Calculated properties

| Compound | Symmetry | measured | Functional | Remark | Result |
|---|---|---|---|---|---|
| BaMnSi₂O₆ | P2₁ | - | r2SCAN+U | - | mass density 4.14 g cm⁻³; energy above the lowest-energy combination of other phases 41 meV atom⁻¹ |
| LiTi₂Cl₆ | Fdd2 | - | DFT-PBE | - | formation enthalpy -1.64 eV/atom |
| MgAu(CN)₃ | P2₁/m | - | DFT (r2SCAN) | - | total magnetic moment per atom 0.00 Bohr magnetons per atom |
| MgMnNi4 | F-43m | - | DFT (r2SCAN) | - | mean atomic volume 12.4 Å3/atom |
| TiBe2H2 | P6/mmm | - | DFT-PBE | - | mean atomic volume 7.2 Å3/atom |
| CsNiI₃ | P6₃/mmc | - | r2SCAN+rVV10 | - | largest site-resolved magnetic moment 1.42 μ_B; μ0M 0.00 T; ferromagnetic stabilization energy relative to the lowest competing magnetic order -18 meV per magnetic atom |
| MgCoNi | Imma | - | DFT (r2SCAN) | - | largest site-resolved magnetic moment 1.86 μ_B; μ0M 0.61 T; abs(P(EF)) 39 %; ferromagnetic stabilization energy relative to the lowest competing magnetic order 25 meV per magnetic atom |
| Ca₃Ga₂As₄ | C2/c | - | hybrid DFT (HSE06) | - | calculated band gap 1.23 eV |
| EuSiF6 | P-31c | - | DFT (r2SCAN) | the magnetic order is undecided | total magnetic moment per atom 0.88 Bohr magnetons per atom |
| K₃AuSe₂ | R3̄c | volume 34.49 Å³/atom (diffraction) | r2SCAN+rVV10 | - | mean atomic volume 34.0 Å3/atom |
| K₇Si₃C₃₂F₂₁ | P3 | - | r2SCAN+rVV10 | - | mass density 2.35 g cm⁻³; energy above the lowest-energy combination of other phases 122 meV atom⁻¹; cohesive energy (E_coh) 6.08 eV/atom |
| KPt₂Bi₂ | P2₁/m | - | r2SCAN+rVV10 | - | mass density 11.08 g cm⁻³; energy above the lowest-energy combination of other phases 8 meV atom⁻¹; cohesive energy (E_coh) 3.98 eV/atom; DOS(EF) 0.436 per eV per atom |
| Mn5Br6Cl6 | P1 | - | r2SCAN+rVV10 | - | mean atomic volume 25.1 Å3/atom |
| BaS·2H2O | P4mm | - | r2SCAN+rVV10 | - | mean atomic volume 12.4 Å3/atom |
| Ti₄SnC₂S | P6̄m2 | - | DFT (r2SCAN) | - | mean atomic volume 13.7 Å3/atom |
| LiBiSe₂ | R3̄m | - | r2SCAN+rVV10 | - | mean atomic volume 23.9 Å3/atom |